Computed values

At the DFT-r2SCAN level, B1 LaTe shows a bulk modulus of 59 GPa. Measurements on it find a bulk modulus of 60.6 GPa.
According to PW91, zirconium tungsten telluride (ZrWTe4) (Pc, No. 7) has a density of states within about 0.4 eV of the Fermi level of 0.600 states/eV per atom.
According to DFT-PBEsol, ordered AlP0.75As0.25 (I-42m, No. 121) (-0.5% (001) biaxial strain) has a hole mass (harmonic mean over directions) of 0.327 m_e, an energy relative to the unstrained cell of 0.426 meV/atom and a mean in-plane stress, positive in tension of -0.613 GPa.
At the WC level, SrBi (Cmcm) shows a density of states within about 0.2 eV of the Fermi level of 0.735 states/eV per atom and a mean Fermi velocity of 3.976 10⁵ m/s.
At the PBE+D3 level, ordered Al0.75In0.25P (P-43m, No. 215) (+1% (001) biaxial strain) shows a calculated band gap of 1.7 eV.
According to DFT-PBEsol, ε-W2C (-2.25% (0001) biaxial strain) has a density of states within about 0.2 eV of the Fermi level of 0.599 states/eV per atom, an energy relative to the unstrained cell of 19.73 meV/atom and a mean in-plane stress, positive in tension of -10.82 GPa.
According to LAK, trigonal Se (P3121) has an elastic constant C33 of 78.13 GPa, an elastic constant C44 of 11.29 GPa, a Poisson's ratio (Hill average) of 0.295, a longitudinal speed of sound in a polycrystal of 2.580 km/s, a transverse speed of sound in a polycrystal of 1.390 km/s and an elastic Debye temperature of 146.5 K. As measured, it has a C33 of 74.1 GPa (hexagonal, single crystal, 300 K), a C44 of 14.9 GPa (hexagonal, single crystal, 300 K), a Poisson's ratio of 0.27, a longitudinal speed of sound of 3350 m/s (293 K) and a Debye temperature of 150 K (hexagonal). As measured, Se (amorphous) has a transverse speed of sound of 0.96 km/s (290 K).
At the DFT-r2SCAN level, stannite Cu2ZnGeS4 (I-42m) shows a calculated band gap of 0.8 eV. Experiment gives it a band gap of 2.25 eV (stannite, 300 K, direct).
According to DFT-PBEsol, yttrium niobium oxide (YNbO4) (Cmmm, No. 65) (under an applied pressure of 1.5 GPa) has a mean electron effective mass of 0.83 electron masses.
According to DFT (LDA), TiCu intermetallic (P4/nmm, No. 129) has a volume of 13 Å³ per atom. In experiments on it, the volume is 14.22 Å³/atom (diffraction).
According to PET-OMat-S (machine-learned potential), K3In3Bi2 intermetallic (P-6m2, No. 187) has a formation energy of -0.1 eV per atom.
According to DFT-HSE06, silver yttrium sulfide (AgYS2) (R-3m, No. 166) (using the KYS2 cell parameters) has a calculated smallest direct gap of 2.708 eV.
According to DFT-PBE, InGaTe2 (I222) (remark: doubtful: the gap is so narrow that the bands may be crossed or inverted) has a calculated band gap of 0.1 eV.
According to DFT-PBEsol, FeSn2 intermetallic (Fmmm, No. 69) (+2% strain applied along the [001] axis) has a density of states within about 0.4 eV of the Fermi level of 0.535 states/eV per atom, a largest spin moment on one atom of 1.712 μB, an energy relative to the unstrained cell of 4.079 meV/atom and a uniaxial stress, positive in tension of 3.537 GPa. When unstrained FeSn2 (tetragonal, I4/mcm) is measured, the ordered moment is 1.6 μB (for Fe, neutron diffraction).
At the DFT-PBE level, AgAl3 intermetallic (P4/mmm, No. 123) shows a volume of 17 Å³ per atom.
At the DFT-PBEsol level, CaMg2Bi2 intermetallic (P-3m1, No. 164) (+3% axial strain along [0001] at fixed cross-section) (remark: without LO-TO splitting) shows a highest zone-center phonon frequency of 226 cm⁻¹.
According to DFT-r2SCAN, ordered In0.25Ga0.75Se (P3m1, No. 156) (remark: doubtful: it includes the strain energy of another functional's geometry) has a formation energy of -0.7 eV per atom.
According to MACE-MPA-0 (machine-learned potential), Hf2Si2SeS (P4mm, No. 99) (+1.5% axial strain along [001] at fixed cross-section) has a lowest optical phonon at the zone centre (negative if imaginary) of 89.31 cm⁻¹.
According to PBE+D3(BJ), ordered MoS1.5Te0.5 (Imm2, No. 44) (under an applied pressure of 4 GPa) (remark: doubtful) has a mean electron effective mass of 0.60 electron masses.
According to DFT-r2SCAN, lanthanum lutetium aluminum oxide (La2LuAlO6) (P4/mmm, No. 123) (remark: doubtful) has a hole mass (harmonic mean over directions) of 0.882 m_e.
According to r2SCAN+SOC, silver lithium technetium chloride (AgLiTcCl6) (R3, No. 146) (remark: doubtful: it includes the strain energy of another functional's geometry) has a formation energy of -1.0 eV per atom.
At the PBE0@PBE level, ordered Ga1.5Al0.5O3 (Cm, No. 8) (under an applied pressure of 4 GPa) shows a calculated smallest direct gap of 5.239 eV. In the lab, Ga1.5Al0.5O3 (alloy, monoclinic beta, C2/m) shows a band gap of 5.15 eV (film, XPS energy loss onset).
At the DFT-r2SCAN level, BeGeCTe (I2_12_12_1, No. 24) (using the BeSnCTe cell parameters) shows a mean distance to the nearest neighbour of 2.195 Å and a mean distance from the Ge site to its 2 nearest neighbours of 2.112 Å.
At the DFT (LDA) level, barium calcium antimonide (BaCa2Sb2) (P-3m1, No. 164) (using the BaCa2Bi2 cell parameters) shows a shear modulus (Hill average) of 17.50 GPa, a Young's modulus (Hill average) of 43.73 GPa, an elastic constant C11 of 53.11 GPa, an elastic constant C12 of 22.12 GPa and an elastic constant C13 of 19.28 GPa.
According to LDA+SOC, 2H-WTe2 (P6_3/mmc, No. 194) has a lowest optical phonon at the zone centre (negative if imaginary) of 25.75 cm⁻¹.
According to PBE+U, gadolinium iron silicide (Gd2Fe5Si8) (P-3m1, No. 164) has a volume of 14 Å³ per atom.
At the DFT-PBEsol level, titanium phosphide (TiP) (P6_3/mmc, No. 194) shows a lattice constant a of 3.376 Å, a lattice constant c of 12.42 Å, a density of 4.273 g/cm³, a mean distance to the nearest neighbour of 2.489 Å and a shortest distance from Ti to another atom of 2.486 Å. Measurements on TiP (P63/mmc) find a = 3.487, c = 11.65 Å (TiP type) and a density of 4.27 g/cm³ (hexagonal, theoretical density).
At the PET-MAD-S 1.6 (machine-learned potential) level, Nb5C2N3 (R-3m) (+0.5% biaxial strain in the (10-10) plane) shows an energy relative to the unstrained cell of 0.684 meV/atom and a mean in-plane stress, positive in tension of 1.819 GPa.
According to DFT-PBE, Rb2V2Zn5Sb2 (Cmcm) has a formation energy of 0.2 eV per atom.
At the DFT-PBEsol level, K2LiBiI6 (Fm-3m) shows a volume of 41 Å³ per atom.
According to DFT-PBE, delafossite YCuO2 (R-3m) (-0.5% uniaxial strain along [0001]) has a volume of 16 Å³ per atom.
According to PET-OMat-S (machine-learned potential), TiSi5C6 (P3m1, No. 156) has a formation energy of -0.2 eV per atom.